A (11-20) slab of ordered MnSe0.5Te0.5 [R3m, rhombohedral] (film thickness 6.3 Å) was studied in PBEsol (remark: not the ground state), where its net magnetic moment μ equals 2.33 μ_B/atom.

In experiments on Sb2S3 (Pnma), the smallest direct gap is 1.72 eV (single crystal, direct, optical absorption). Within HSE03, Sb2S3 (antimony sulfide) [C2/m, monoclinic] is found to have a calculated Eg^dir of 1.297 eV.

A (110) slab of fcc calcium (film thickness 11.7 Å) was studied in r²SCAN, where its surface energy σ equals 0.59 J/m^2.

Within PBEsol, Hf3N8Si3 [R3, rhombohedral] is found to have a compression modulus of 159 GPa.

Within PBEsol, a (11-20) slab of CSiW2 [P-6m2, hexagonal] (film thickness 7.4 Å) is found to have an average nearest-neighbor distance of 2.195 Å, a film thickness t from the outermost nuclear positions of 6.164 Å and a shortest interatomic distance d_min of 1.991 Å.

HfO8SnZr2 [P-1, triclinic] was studied in rSCAN, where its electron band mass equals 0.57 m0.

Within optB86b-vdW, Ge3NiPd3Si [Pm, monoclinic] is found to have a density of states N(E) averaged over approximately EF ± 0.4 eV of 0.293 states/eV per atom.

SrCaZn4P4 [C2/m] was studied in PBEsol, where its directional harmonic mean hole mass ⟨1/mh*⟩⁻¹ equals 0.213 m0, its Hill-averaged shear modulus GH equals 46.15 GPa, its Hill Young's modulus EH equals 114.3 GPa, its maximum zone-centre phonon frequency ω_max of the modelled cell equals 320.6 cm-1, its ΔE_mix vs. P-3m1 CaZn2P2 and P-3m1 SrZn2P2 equals 5.331 meV/atom and its polycrystalline Poisson's ratio ν (Hill average) equals 0.238.

A (010) slab of ordered Zr0.5Ti0.5Si2 [Amm2, orthorhombic] (film thickness 7.1 Å) was studied in LDA, where its average nearest-neighbor distance equals 2.477 Å, its film thickness t from the outermost nuclear positions equals 5.889 Å and its shortest interatomic distance d_min equals 2.365 Å.

Within PBE+D3(BJ), a two-dimensional crystal of ordered InSe0.5S0.5 [Cm, monoclinic] (2-layer slab) is found to have a directional harmonic mean hole mass ⟨1/mh*⟩⁻¹ of 2.543 m0.

A neutral native aluminum interstitial (Al_i) in ordered Ba0.5Ca0.5Al2 [Pmmm, orthorhombic] (supercell of 24 atoms) was studied in PBEsol, where its density of states N(E) averaged over approximately EF ± 0.4 eV equals 0.530 states/eV per atom.

Within PET-OMat-S (machine-learned potential), AgCu2Ni [I-4m2, tetragonal] is found to have a mean atomic volume of 13.0 A^3/atom.

Within PBEsol+D3, GaIn3N4 [P-43m] is found to have a calculated highest occupied to lowest unoccupied eigenvalue gap of 0.000 eV.

A (010) slab of AsGa2InP2 [Imm2, orthorhombic] (film thickness 18.0 Å) was studied in PBEsol, where its average nearest-neighbor distance equals 2.399 Å, its film thickness t from the outermost nuclear positions equals 16.66 Å and its shortest interatomic distance d_min equals 2.351 Å.

In the lab, undoped GaInO3 (β-Ga2O3 type, C2/m) shows a band gap of 3.3 eV (approximate). A substitutional magnesium impurity at the indium site (MgIn) in GaInO3 [R32, rhombohedral] (1/8 substitution) was studied in PBEsol (remark: doubtful: the moment doesn't fit the electron count, so bands are partly filled on this k-mesh), where its calculated maximum bandgap in the neighbourhood of the Fermi energy equals 1.827 eV and its calculated highest occupied to lowest unoccupied eigenvalue gap equals 0.000 eV.

Within PBEsol, a neutral aluminum antisite on the carbon site (AlC) (6-fold site) in Al8C3N4 [R-3m, rhombohedral] (45-atom cell, chemical potentials of the pure elements) is found to have a ΔEf of 5.32 eV.

Cd substituting for Hg in LaHg [P4/mmm] (under +3% of biaxial strain in the (001) plane, 25% Cd) was studied in PBEsol, where its density of states N(E) averaged over approximately EF ± 0.4 eV equals 1.119 states/eV per atom.

Within PET-OMAD-S+D3(BJ) (machine-learned potential), a two-dimensional crystal of BiSbSe2Te [R3m, rhombohedral] (1 monolayer) is found to have a cleaving energy of 0.70 J/m^2.

Within PBE, a (010) slab of Al2InSb3 [Imm2, orthorhombic] (film thickness 13.5 Å) is found to have an ionisation energy of 4.70 eV.

Within LDA, a two-dimensional crystal of Se4SnZr is found to have a density of states N(E) averaged over approximately EF ± 0.4 eV of 0.217 states/eV per atom.

A (100) slab of STe2Zn3 [I-4m2, tetragonal] (film thickness 6.3 Å) was studied in LDA, where its calculated bandgap energy equals 1.34 eV.

A neutral La vacancy in fcc La [Fm-3m] (36-atom cell) was studied in LDA, where its density of states N(E) averaged over approximately EF ± 0.4 eV equals 1.529 states/eV per atom.

Within PBEsol, a (001) slab of NOTa [C2/m, monoclinic] (film thickness 6.4 Å) is found to have an average nearest-neighbor distance of 1.932 Å, a film thickness t from the outermost nuclear positions of 4.715 Å and a shortest interatomic distance d_min of 1.870 Å.

As measured, AlAs (F-43m) has a volume of 22.67 Å³/atom (diffraction). Within PBE, WZ aluminum arsenide is found to have a mean atomic volume of 23.6 A^3/atom.

A two-dimensional crystal of SSeW [P-3m1, trigonal] (1 monolayer) was studied in HSE06 (remark: doubtful), where its EA equals 3.08 eV.

Ag3Ta2W3 [R-3m, rhombohedral] was studied in PBE, where its mean atomic volume equals 17.0 A^3/atom.

Within PBE, a (001) film of CaSi (about 8 Å thick, with Sr for the outermost Ca) is found to have an average nearest-neighbor distance of 2.754 Å, a thickness excluding van der Waals radii of 6.649 Å and a shortest interatomic distance between a substituted site and the remainder of the film of 3.162 Å.

Within PBE, NS3Tl3 [R3m, rhombohedral] is found to have a mean atomic volume of 25.9 A^3/atom.

A substitutional chlorine impurity at the oxygen site (ClO) (next to 2 Si) in GeN4O2Si2Ti [P1, triclinic] (doped with 16.7% chlorine) was studied in PBE, where its a equals 5.144 Å, its b-axis lattice constant equals 5.595 Å, its lattice constant c equals 5.605 Å, its ⟨dNN⟩ (dopant site, 2-fold coordination) equals 2.296 Å and its per-atom volume change ΔV/V0 equals 4.350 %.

The (10-10) surface of hcp Sr [P63/mmc] (10.8 Å film) was studied in r²SCAN, where its average nearest-neighbor distance equals 4.222 Å, its film thickness t from the outermost nuclear positions equals 8.549 Å and its shortest interatomic distance d_min equals 4.196 Å.

Within PET-OMat-S (machine-learned potential), a substitutional sulfur impurity at the selenium site (SSe) in Hg3SeTe2 [I-4m2, tetragonal] (1/5 substitution) is found to have a substitutional energy of 0.22 eV.

Within revPBE, the (100) surface of ScTaB2 [Pmn21] (9.4 Å film) is found to have a work function Φ of 3.17 eV.